First-principles data

1. Ga3AlN4 (P-43m): DD-RSH-CAM calculated direct band gap 4.095 eV [measured: Ga3AlN4 (alloy, P63mc): band gap 3.95 eV (film, 106 nm, 300 K, spectroscopic ellipsometry)]
2. Zn2CdHgS3Se (No. 38), +1.5% isotropic strain within the (100) plane: revTPSS calculated direct band gap 0.574 eV
3. MgZnO2 (Cmmm), +1.5% biaxial strain in the (001) plane, other dimensions held: SCAN calculated direct band gap 2.474 eV [measured: MgZnO2 (alloy, P63mc): band gap 4.5 eV (film)]
4. orthorhombic antimony triselenide (No. 62): HSE06+D3 calculated direct band gap 1.461 eV [measured: smallest direct gap 1.17 eV (orthorhombic, 298 K)]